First-principles data

We ran PBEsol on MnRhCoSn intermetallic (space group F-43m, #216) (external pressure of 15 GPa) and found that its magnetic moment is 1.25 μB/atom. Measurements on MnRhCoSn (F-43m) at ambient pressure find a saturation moment per atom of 1.208 μB (5 K, SQUID magnetometry).
When Ru3NiCuAl3 intermetallic (space group Amm2, #38) (ε_biax = +1% in the (001) plane, all other strains zero) is calculated with PBEsol, the density of states within about 0.2 eV of the Fermi level is 0.961 states/eV per atom, the energy relative to the unstrained cell is 3.981 meV/atom and the mean in-plane stress, positive in tension is 4.785 GPa.
We ran SCAN on yttrium silver oxide (YAgO3) (space group P63cm, #185) (external pressure of 16 GPa) and found that its volume is 12.5 Å³/atom.
We ran PBEsol on an atomically thin sheet of Sn3Ge5S4Se4 (under an in-plane biaxial strain of +2%) and found that its mean distance to the nearest neighbour is 2.513 Å, its height between the outermost atoms is 8.098 Å, its shortest distance from S to its first shell of neighbours is 2.384 Å and its longest distance from S to its first shell of neighbours is 2.706 Å.
When high quartz (SiO2) ((0001) plane strained biaxially by +3%) is calculated with PBE (remark: without LO-TO splitting), the highest zone-center phonon is 1128 cm-1. Experiment gives unstrained SiO2 (P42/mnm) a highest zone-centre phonon of 966.2 cm⁻¹ (Raman).
We ran PET-OMAD-S (machine-learned potential) on tetragonal BaTiO3 (space group P4mm, #99) ((110) plane strained biaxially by +1.2%) and found that its energy relative to the unstrained cell is 2.900 meV/atom and its mean in-plane stress, positive in tension is 2.982 GPa.
When α-RhBi2 ((001) plane strained biaxially by +3%) is calculated with LDA, the density of states within about 0.4 eV of the Fermi level is 0.422 states/eV per atom.
When rutile (TiO2) ((001) plane strained biaxially by +2.4%) is calculated with GW (G0W0 from PBE), the calculated smallest direct gap is 3.235 eV. Experimentally, unstrained TiO2 (rutile, P42/mnm) has a smallest direct gap of 3.2 eV.